Simulation summary

According to HSE06+D3(BJ), a nanosheet of InGaSe3 (space group Cmc21, #36) (2-layer-thick film) has a calculated band gap of 2.03 eV.
According to TM, the (010) surface plane of Ta2W2C3Si (space group C2/m, #12) (6.1 Å slab) has a calculated band gap of 0.00 eV.
According to HSE06 hybrid DFT, Zr4Zn2In5 (space group P2/m, #10) has a calculated band gap of 0.00 eV.
According to SCAN+rVV10, the (110) surface of ZrRuRhGa (space group F-43m) (8.8 Å film) has a calculated band gap of 0.00 eV.
According to HSE06 hybrid DFT, the (100) surface plane of Co2PtPd (space group P4/nmm, #129) (6.6 Å slab) has a calculated band gap of 0.00 eV.
At the HSE06 hybrid DFT level, the (11-20) surface of CsLi2BiBr6 (space group R-3) (6.9 Å film) shows a calculated band gap of 4.02 eV.
According to r2SCAN meta-GGA, Y2Sc2AlN5 (space group C2/m, #12) has a calculated band gap of 0.68 eV.
According to HSE12s, the (110) surface plane of Ni2CuAl (space group Pmmm, #47) (4.1 Å slab) has a calculated band gap of 0.00 eV.
At the HISS level, LiBeN (space group P21/c) shows a calculated band gap of 4.56 eV.
At the optB88-vdW level, Nb2Co2Al (space group C2/m, #12) shows a calculated band gap of 0.00 eV.
At the DFT (PBEsol) level, the (110) surface plane of Ba4CaAg (space group P4/mmm, #123) (8.7 Å slab) shows a calculated band gap of 0.00 eV.
According to r2SCAN meta-GGA, Nb2C (space group Pnnm, #58) has a calculated band gap of 0.00 eV. Experimentally, NbC0.5 (alloy, orthorhombic) has a band gap of 0 eV (a metal, no gap).
At the GW (G₀W₀@r2SCAN) level, SrTe (space group P63/mmc, #194) shows a calculated band gap of 3.12 eV. Experiment gives SrTe (Fm-3m) a smallest direct gap of 3.6 eV (optical spectroscopy).
According to HSE06 hybrid DFT, Cu4Mg2SiGeSe7S (space group Pm, #6) has a calculated band gap of 1.62 eV.
According to BEEF-vdW, Sc5GeTe4 (space group I4/m, #87) has a calculated band gap of 0.00 eV.
According to HSE06+D3(BJ), a nanosheet of TaMo3S4Se4 (space group Pm, #6) (1-layer slab) has a calculated band gap of 0.00 eV.